Calculated properties

| Compound | Space group | Case | experiment | Functional | Remark | Result |
|---|---|---|---|---|---|---|
| InGaAsSb | P3m1 | (11-20) surface, 8.6 Å film | - | DFT (PBEsol) | - | surface energy 0.46 J/m2 |
| hexagonal ZrSiC₂ (101̄0) | P6₃mc | 14.6 Å thin film | - | DFT (PBE) | doubtful: the cells may differ in a second way, such as a distortion that only some of them made, so their differences needn't come from the stated change | mean distance to the nearest neighbour 1.945 Å; distance between the film's outermost nuclei 12.89 Å; shortest distance between two atoms 1.780 Å |
| TaW2Si6 | Fmmm | - | - | DFT (PBE) | - | volume 14.1 Å³/atom |
| orthorhombic InAl₂ScN₄ | Pmmm | - | - | DFT (PBE) | - | mean electron effective mass 0.34 m_e |
| trigonal NiCoFe | P3m1 | - | NiCoFe (alloy, Fm-3m): bulk modulus = 177 GPa (from single-crystal sound velocities) | SevenNet-0 (machine-learned potential) | - | bulk modulus 132 GPa |
| rhombohedral Cr₃AlCd₂S₈ | R3̄m | - | - | DFT (PBE) | - | volume 19.6 Å³/atom |
| WTiMoS6 | P3m1 | - | - | rev-vdW-DF2 | - | elastic constant C33 55.77 GPa; elastic constant C44 16.03 GPa; Poisson's ratio (Hill average) 0.243 |
| orthorhombic silver copper sulfide (AgCuS) | Pnma | substitutional magnesium on the copper site, 1/8 substitution | - | PBEsol+D3 | doubtful: it includes the strain energy of another functional's geometry | substitution energy -0.32 eV |
| rhombohedral bismuth phosphide (BiP) | R3m | (112̄0)-oriented surface, 8.1 Å thin film | - | DFT (PBEsol) | - | work function 3.99 eV |
| rhombohedral ordered In₀.₅Ga₀.₅S | R3m | freestanding sheet, 2 monolayers | - | vdW-DF | - | mean electron effective mass 0.21 m_e |
| rhombohedral tin(II) telluride (SnTe) | R3̄m | freestanding sheet, 3 monolayers | SnTe (ferroelectric distorted rock salt, 1 unit cell thick, Fm-3m): band gap = 1.5 eV (few layers, film, 0.63 nm, (001) face, 4.7 K, scanning tunneling spectroscopy) | r2SCAN meta-GGA | doubtful: the gap is so narrow that the bands may be crossed or inverted | computed band gap 0.10 eV |
| Hf2ZrS3Se3 | P3m1 | neutral Zr-on-Hf antisite (site 1 of 2), 36-atom cell | - | r²SCAN+D3(BJ) | - | computed widest gap near the Fermi level 0.902 eV; computed gap between filled and empty levels 0.902 eV |
| HfCoSi | F-43m | (110) surface, 8.2 Å film | - | DFT (PBE) | - | net magnetic moment 0.00 μB/atom |
| Cu4BiAs2PS4 | Pm | - | - | r2SCAN meta-GGA | - | density of states within about 0.4 eV of the Fermi level 0.116 states/eV per atom |
| cubic ordered Ta₀.₅Nb₀.₅ (110) | Pm3̄m | 13.9 Å thin film | - | DFT (PBEsol) | - | density of states within about 0.2 eV of the Fermi level 1.310 states/eV per atom |
| triclinic ordered Si₀.₅Sn₀.₅ | P1 | substitutional phosphorus on the silicon site (site 4 of 4), 1/16 substitution | - | r2SCAN meta-GGA | - | substitution energy 0.27 eV |